First-principles data

AlGaIn₄P₆ (space group Cm), +3% uniaxial deformation along [100], cell otherwise fixed
functional: r2SCAN
directionally averaged hole effective mass (harmonic mean): 0.204 m_0

BiBr₃ (space group P-31m)
functional: r²SCAN+rVV10
directionally averaged hole effective mass (harmonic mean): 1.212 m_0

CaSb₂Sn₂ (space group I4/mmm), at a pressure of 4 GPa
functional: PBE+D3
mean atomic volume: 28.5 Å³ per atom

Se₂Ti, 2D slab
functional: AM05
E_vac − EF: 5.36 eV

AsGa₃P₂ (space group P3m1)
functional: PBEsol
arithmetic mean of the Voigt and Reuss shear moduli: 49.79 GPa
Hill-averaged Young's modulus: 123.6 GPa
elastic tensor component C11: 154.6 GPa
elastic tensor component C12: 46.97 GPa
elastic tensor component C13: 37.24 GPa

In3GaSe4 (space group P3m1), -1% uniaxial strain along [11-20]
functional: PBE+D3(BJ)
a-axis lattice constant: 3.961 Å
lattice constant c: 16.63 Å
calculated density: 5.400 g cm⁻³
average distance from each atom to its closest neighbor: 2.611 Å
shortest In–neighbor distance in the first coordination shell: 2.626 Å
longest center-to-vertex distance in the In coordination polyhedron: 2.788 Å

MgCr4S8 (space group R3m), +1.5% uniaxial strain along [11-20]
functional: PBE
spin polarization near EF: 89.14 %
largest local spin magnetic moment μ_spin: 2.791 Bohr magnetons
strain energy: 1.050 meV/atom
stress along the uniaxial loading direction (positive for tension): 1.028 GPa

Ti2VCN2 (space group C2), C2 order
functional: PBE
DOS within ~0.4 eV of EF: 0.382 states/eV per atom
ΔE vs. Immm order: -17.55 meV/atom

Se₂Sn (space group Ibam), under uniaxial strain of +1% in the [100] direction
functional: PBE+D3(BJ)
mean atomic volume: 31.6 Å³ per atom
measured: unstrained Se2Sn (P-3m1): volume 25.64 Å³/atom (diffraction)

ordered Mg₀.₂₅Cd₀.₂₅Zn₀.₅Te (space group Pm)
functional: PBEsol
calculated minimum direct band gap: 1.002 eV

Ba3Ti2SnO9 (space group P4/mmm)
functional: PBE
CBM effective mass: 0.67 m_0

OPb₂Se (space group P-4m2)
functional: rev-vdW-DF2
calculated density: 8.814 g cm⁻³
average distance from each atom to its closest neighbor: 2.753 Å
a-axis lattice constant: 4.855 Å
lattice constant c: 4.072 Å
average distance from the Se site to its 4 nearest neighbors: 2.753 Å

ordered In₀.₇₅Ga₀.₂₅Se₀.₇₅S₀.₂₅ (space group P3m1)
functional: LDA
CBM effective mass: 0.08 m_0

AgKO₄Sc₂ (space group C2/m)
functional: PBEsol
CBM effective mass: 0.54 m_0

TaZr₂ (space group P3m1)
functional: r²SCAN+rVV10
formation energy: 0.16 eV atom⁻¹

BiCa₂NbO₆ (space group Amm2)
functional: PBE
mean atomic volume: 21.8 Å³ per atom